Calculated properties

DFT-PBEsol run on TaRh2 in Cmcm, No. 63, -1.2% biaxial strain in the (010) plane finished: lowest zone-centre optic mode frequency (negative when imaginary) = 94.98 cm^-1
DFT-r2SCAN run on lanthanum orthoniobate in P2/c, No. 13, on the lattice of LuNbO4 finished: lowest zone-centre optic mode frequency (negative when imaginary) = 102.2 cm^-1, ε_∞ (isotropic average) = 4.896, static refractive index n(0) averaged over directions = 2.213 [observed: unstrained LaNbO4 (fergusonite, C2/c): refractive index = 2.094 (single crystal, middle principal value)]
HSE06+D3(BJ) run on CdThBr6 in C2/m, No. 12 finished: lowest zone-centre optic mode frequency (negative when imaginary) = 35.61 cm^-1
DFT-r2SCAN run on Sn4STe3 in R-3m, +1% uniaxial strain along [11-20] finished: lowest zone-centre optic mode frequency (negative when imaginary) = -74.99 cm^-1
DFT-HSE06 run on RbMgSbI6 in P312, No. 149, at 8 GPa finished: lowest zone-centre optic mode frequency (negative when imaginary) = -41.57 cm^-1
DFT-PBEsol run on pyrochlore Lu2Ti2O7 in Fd-3m finished: lowest zone-centre optic mode frequency (negative when imaginary) = -27.04 cm^-1, ε_∞ (isotropic average) = 6.092, static refractive index n(0) averaged over directions = 2.468, Δn (n_e − n_o) = 0.000
DFT-PBEsol run on red zinc diphosphide finished: lowest zone-centre optic mode frequency (negative when imaginary) = 57.57 cm^-1, ε_∞ (isotropic average) = 10.31, static refractive index n(0) averaged over directions = 3.211 [observed: refractive index = 3.115 (single crystal, at 632.8 nm, along c, 293 K)]
DFT-PBEsol run on thortveitite-type YPS, +1% biaxial strain in the (001) plane finished: lowest zone-centre optic mode frequency (negative when imaginary) = 107.9 cm^-1, ε_∞ (isotropic average) = 3.286, static refractive index n(0) averaged over directions = 1.813 [observed: unstrained Y2Si2O7 (phase not stated): refractive index = 1.731 (at 589 nm, least principal value)]
DFT-r2SCAN run on ordered LaW2Si0.5Ge1.5C in I4mm, No. 107, +0.8% uniaxial strain along [110] finished: lowest zone-centre optic mode frequency (negative when imaginary) = 52.29 cm^-1
DFT-PBEsol run on Co4Cu5 in I4/mmm, No. 139 finished: lowest zone-centre optic mode frequency (negative when imaginary) = 159.2 cm^-1
DFT-HSE06 run on NbCu4 in I4/m, No. 87 finished: lowest zone-centre optic mode frequency (negative when imaginary) = 131.6 cm^-1
DFT-PBEsol run on 2H-carborundum, +3.6% shear strain between [11-20] and [1-100] finished: lowest zone-centre optic mode frequency (negative when imaginary) = 250.4 cm^-1
PET-OMat-S (machine-learned potential) run on Nb8Ag in I4/mmm, No. 139 finished: lowest zone-centre optic mode frequency (negative when imaginary) = 98.82 cm^-1
DFT-PBEsol run on ordered ZnS0.25Se0.75 in P3m1, No. 156 finished: lowest zone-centre optic mode frequency (negative when imaginary) = 43.07 cm^-1
DFT-PBEsol run on NiNbAl2 in P4/mmm, No. 123 finished: lowest zone-centre optic mode frequency (negative when imaginary) = 135.0 cm^-1, phonon-limited basal-plane resistivity at 300 K = 15.84 μΩ cm, 300 K lattice-scattering resistivity along c = 15.26 μΩ cm, electron-phonon coupling constant λ = 0.272, electronic MFP λ_e (T = 300 K) = 7.688 nm
DFT-r2SCAN run on Co2RuSi2 in I4/mmm, No. 139 finished: lowest zone-centre optic mode frequency (negative when imaginary) = -52.50 cm^-1
PET-OMat-S (machine-learned potential) run on ordered InAs0.25P0.25Sb0.5 in Cm, No. 8, +1.2% shear strain between [010] and [100] finished: lowest zone-centre optic mode frequency (negative when imaginary) = 33.72 cm^-1
DFT-PBEsol run on Al4NP2Sb in P-4m2, No. 115, -0.8% biaxial strain in the (110) plane finished: lowest zone-centre optic mode frequency (negative when imaginary) = 55.18 cm^-1
DFT-r2SCAN run on AlSbO4 in P3121, on the lattice of AlAsO4 finished: lowest zone-centre optic mode frequency (negative when imaginary) = 13.88 cm^-1, ε_∞ (isotropic average) = 3.021, static refractive index n(0) averaged over directions = 1.738, Δn (n_e − n_o) = 0.010
DFT-PBEsol run on Mg2ZnPb3Se3Te3 in P31m, No. 157 finished: lowest zone-centre optic mode frequency (negative when imaginary) = 39.89 cm^-1
PET-OMAD-S (machine-learned potential) run on ScRh3B2 in P6/mmm, No. 191, +3% shear strain between [0001] and [1-100] finished: lowest zone-centre optic mode frequency (negative when imaginary) = 36.42 cm^-1
PET-MAD-S 1.6 (machine-learned potential) run on La3AlO in Pm-3m, No. 221, +1.12% shear strain between [110] and [001] finished: lowest zone-centre optic mode frequency (negative when imaginary) = 70.89 cm^-1
DFT-HSE06 run on K2NaZnF6 in I4/m, No. 87 finished: lowest zone-centre optic mode frequency (negative when imaginary) = -428.6 cm^-1
DFT-r2SCAN run on Mg3PCl3 in Pm, No. 6 finished: lowest zone-centre optic mode frequency (negative when imaginary) = 64.33 cm^-1, ε_∞ (isotropic average) = 3.134, static refractive index n(0) averaged over directions = 1.770